PET-MAD-S 1.6 (machine-learned potential) predicts that potassium hexabromostannate (space group P4/mnc, no. 128) has a volume per atom of 33.0 A^3/atom. PBE+U gives CsBaNiO3 (space group Cmce) a cell length a of 5.922 Å, a b of 12.02 Å and a c of 12.98 Å. DFT-PBE predicts that NaCaAlAs2 (space group Pmmm, no. 47) has a volume per atom of 29.3 A^3/atom. DFT (LDA) gives AlB5N6 (space group R32, no. 155) ((0001) biaxial strain, ε = -1%) a harmonic mean of the directional hole effective masses of 0.961 m₀. GW (G0W0@PBEsol) gives Zr2Co2AsSb (space group R3m) a calculated bandgap of 1.30 eV. PET-OMat-S (machine-learned potential) predicts that Li2ZrWO6 (space group R3, no. 146) has an arithmetic mean of the Voigt and Reuss shear moduli of 81.29 GPa, a Young's modulus (Voigt–Reuss–Hill average) of 199.8 GPa, an elastic stiffness coefficient c11 of 219.3 GPa, an elastic stiffness coefficient c12 of 54.00 GPa, an elastic stiffness coefficient c13 of 82.51 GPa and an elastic stiffness coefficient c33 of 234.6 GPa. DFT-PBEsol gives Ga2AlN3 (space group P3m1, no. 156) (remark: without LO-TO splitting) a maximum zone-center phonon frequency (no LO-TO splitting) of 746 cm⁻¹. DFT-PBEsol predicts that Zn2SiO4 (space group I-42d) (+2.4% uniaxial strain along [001]) has a volume per atom of 11.4 A^3/atom. When unstrained Zn2SiO4 (R-3) is measured, the volume is 12.42 Å³/atom (diffraction). PBE+D3(BJ) gives 1T-HfSe2 (space group P-3m1) (+2.4% shear strain between [11-20] and [0001]) an E_strain of 0.622 meV atom⁻¹ and a shear stress of 0.361 GPa. DFT (LDA) gives ScAg2Al (space group Fm-3m, no. 225) a calculated bandgap of 0.00 eV. DFT-PBEsol gives ordered In0.5Ga0.5N (space group P3m1, no. 156) (under an applied pressure of 9 GPa) a cell length a of 3.291 Å, a c of 5.422 Å, a crystallographic density Dx of 6.940 g/cm³, an average nearest-neighbor distance ⟨dNN⟩ of 1.960 Å, a distance from gallium to the closest atom in its first coordination shell of 1.892 Å and a longest center-to-vertex distance in the Ga coordination polyhedron of 1.985 Å. DFT-PBEsol predicts that anti-Ruddlesden-Popper Sr4Sb2O has a volume per atom of 29.8 A^3/atom. PBE+D3(BJ) predicts that WSSe (space group P-3m1, no. 164) has a lowest zone-center optical phonon frequency (negative if imaginary) of 27.89 cm⁻¹. DFT-PBE gives GaSc3O6 (space group R3, no. 146) a calculated bandgap of 4.22 eV. DFT-PBE predicts that CoNiO2 (space group P2/m, no. 10) (+2.4% biaxial strain in (100), no Poisson relaxation) has a highest spin moment of any atom of 2.434 μB, an E_strain of 12.06 meV atom⁻¹ and a mean in-plane stress σ∥ (positive = tensile) of 8.498 GPa. SevenNet-l3i5 (machine-learned potential) predicts that ordered Cd0.5Hg0.5S (space group P3m1, no. 156) has a volume per atom of 26.7 A^3/atom.